First-principles data

- CoFe2Ni2 in #139: MACE-MPA-0 (machine-learned potential) (remark: without LO-TO splitting) top zone-centre optical mode 259 cm-1
- Bi3Pd4Sb in #187: DFT-PBEsol unit cell dimension a 4.206 Å, c 11.30 Å, ρ 11.26 g/cm³, average nearest-neighbour interatomic distance 2.786 Å
- BrSbSr in #43, using the BaSbBr cell parameters: DFT-PBEsol average nearest-neighbour interatomic distance 3.070 Å, average nearest-neighbor distance at the 8-coordinate Sr site 3.479 Å
- TiVO4 in I-4m2: DFT (r2SCAN) (remark: doubtful: it includes the strain energy of another functional's geometry) E_f -2.92 eV/atom
- FeNbO4 in Cmmm: DFT-PBEsol (remark: not the ground state; doubtful) electronic DOS in a window of about ±0.2 eV centered on the Fermi energy 0.283 states/eV per atom, electron spin polarization in an energy window around E_F -27.42 %, largest atomic spin magnetic moment 3.887 Bohr magnetons
- Pb2Pd in #140, biaxial ε_∥ = +0.5%, (001) plane: optB86b-vdW average volume per atom 23.6 Å³ per atom; vs experiment: unstrained Pb2Pd (I4/mcm): volume 22.95 Å³/atom (diffraction)
- AlAsGa2InP3 in #8: DFT-PBEsol average volume per atom 22.0 Å³ per atom
- CdO4Sn3 in #12: DFT (LDA) (remark: doubtful: it includes the strain energy of another functional's geometry) E_f -1.29 eV/atom
- spinel Y2CdS4 in Fd-3m, +1.5% biaxial strain in the (001) plane: DFT (r2SCAN) average volume per atom 25.7 Å³ per atom
- AlIn2N4Sc in #111: DFT (r2SCAN) E_f -0.86 eV/atom
- AsCo3Mn3P2 in #189: PET-OMat-S (machine-learned potential) B_0 168 GPa
- SnBiInTe4, sheet, +1.5% biaxial strain in its plane: TPSS calculated E_g^dir 0.737 eV